PdAg₈ in I4/mmm, no. 139, (100) surface, 8.6 Å film by HISS -> theoretical E_gap 0.00 eV
In₈N₅P₃ in Pm, no. 6, neutral missing indium atom (site 2 of 8), 32-atom cell, from the pure elements by PET-OMat-S (machine-learned potential) (remark: doubtful: a label or description may not fit the structure that was computed) -> formation energy 2.65 eV
Ni₆In₂C in Fm3̄m, no. 225, (111) surface, 17.3 Å film by mBEEF -> electron work function 4.91 eV
MgAgCu₂ in I4/mmm, no. 139, (100) surface, 9.6 Å film by DFT (PBEsol) -> surface energy 1.28 J/m^2
Zr₃Ti₂Sb₃ in P6₃/mcm, no. 193 by r²SCAN+rVV10 -> density of electronic states g(E) within roughly 0.4 eV on either side of the Fermi level 0.834 states/eV per atom
LaYCu₂Hf₄N₈ in Amm2, no. 38 by DFT (PBEsol) -> ΔH_f -1.44 eV per atom
CaZnAs in C2/m, no. 12, (010) surface, 4.2 Å film by HSE06 hybrid DFT -> ionisation energy 3.26 eV
Hf2AgZn2 in P4/mbm, neutral N interstitial, 30-atom cell by DFT-LDA -> density of electronic states g(E) within roughly 0.4 eV on either side of the Fermi level 0.575 states/eV per atom
MgZr₃N in Pmmm, no. 47, neutral boron in an interstitial position, 30-atom cell, from the pure elements by r2SCAN meta-GGA -> formation energy -0.65 eV
BaBe2N2 in I4/mcm, neutral N vacancy, 30-atom cell, from the pure elements by SevenNet-0+D3(BJ) (machine-learned potential) -> formation energy 4.29 eV
CdZnS₂ in Pmm2, no. 25, neutral zinc antisite on the cadmium site (site 2 of 2), 24-atom cell, from the pure elements by revTPSS (remark: doubtful: it includes the strain energy of another functional's geometry) -> formation energy -0.38 eV
Mg₄Au₂In in R3̄m, no. 166, neutral magnesium self-interstitial, 28-atom cell by revTPSS -> density of electronic states g(E) within roughly 0.4 eV on either side of the Fermi level 0.311 states/eV per atom
Sc₂InN₃ in C2/c, no. 15, neutral missing scandium atom (site 1 of 2), 36-atom cell by r2SCAN meta-GGA -> average nearest-neighbor outward relaxation at the defect site 0.147 angstrom, max. displacement of host atoms 0.158 angstrom
polar orthorhombic zirconium dioxide, (110) surface, 7.3 Å film by HSEsol -> theoretical E_gap 5.18 eV [experiment: bulk ZrO2 (P21/c): band gap 5.5 eV]
ScAg₅O₉ in P1, no. 1, far pair by r²SCAN0 -> theoretical largest gap near E_F 2.563 eV, theoretical occupied-unoccupied gap 2.563 eV
Ni2Cu5 in Immm by r2SCAN meta-GGA -> cell volume per atom 11.1 Å^3/atom
Zr2TiGa2 in C2/m by HSE06 hybrid DFT -> density of electronic states g(E) within roughly 0.4 eV on either side of the Fermi level 0.627 states/eV per atom
ZrSn3S8 in P3m1 by RS-DDH -> theoretical largest gap near E_F 2.061 eV, theoretical occupied-unoccupied gap 2.061 eV
Ti₂Nb₂C₃ in C2/m, no. 12, (001) surface, 5.3 Å film by HSE06 hybrid DFT (remark: doubtful: it includes the strain energy of another functional's geometry) -> surface energy 2.68 J/m^2
Nb7Ru in I4/mmm, neutral Ru vacancy, 32-atom cell, Nb-rich by PET-OMat-S (machine-learned potential) -> formation energy 2.91 eV
Ti₆CoIn₂ in P6̄2m, no. 189, indium-site lead, 1 in 6 by DFT (PBEsol) -> density of electronic states g(E) within roughly 0.4 eV on either side of the Fermi level 1.239 states/eV per atom
MoPO₅ in P4/n, no. 85, oxygen-site nitrogen (1-fold site), 5% N by r2SCAN meta-GGA -> total magnetic moment per cell 3 Bohr magnetons, maximum atom-resolved spin moment 0.869 Bohr magnetons
CaPd₂GaGe in P4/nmm, no. 129 by DFT (PBEsol) -> cell volume per atom 18.3 Å^3/atom
Ba₅P₄ in Cmce, no. 64, barium-site lanthanum (14-fold site), 1 in 20 by r2SCAN meta-GGA -> substitutional energy 0.27 eV